Simulation summary

When SbB3O6 [C2] is calculated with r2SCAN (remark: without LO-TO splitting), the highest Γ-point phonon frequency is 1466 cm^-1.
When YZr2Al [P4/mmm] is calculated with PBEsol (remark: without LO-TO splitting), the highest Γ-point phonon frequency is 237 cm^-1.
We ran LDA on Mg3CdTe4 [P-4m2] (remark: without LO-TO splitting) and found that its highest Γ-point phonon frequency is 295 cm^-1.
We ran PBEsol on CoSb3 [Im-3] (remark: without LO-TO splitting) and found that its highest Γ-point phonon frequency is 275 cm^-1. As measured, it has a highest zone-centre phonon of 275 cm⁻¹ (infrared reflectivity).
When chalcopyrite CdGeP2 [I-42d] (-1% uniaxial strain along [001]) is calculated with PBEsol (remark: without LO-TO splitting), the highest Γ-point phonon frequency is 380 cm^-1.
We ran PBEsol on MgGa2 [R-3m] (remark: without LO-TO splitting) and found that its highest Γ-point phonon frequency is 276 cm^-1.
When RuRhAl [Cmcm] (at the lattice parameters of RuCoAl) is calculated with PBEsol (remark: without LO-TO splitting), the highest Γ-point phonon frequency is 410 cm^-1.
We ran PET-OMat-S (machine-learned potential) on Nb3Au [Pm-3n] (+1.5% biaxial strain in the (111) plane) (remark: without LO-TO splitting) and found that its highest Γ-point phonon frequency is 237 cm^-1.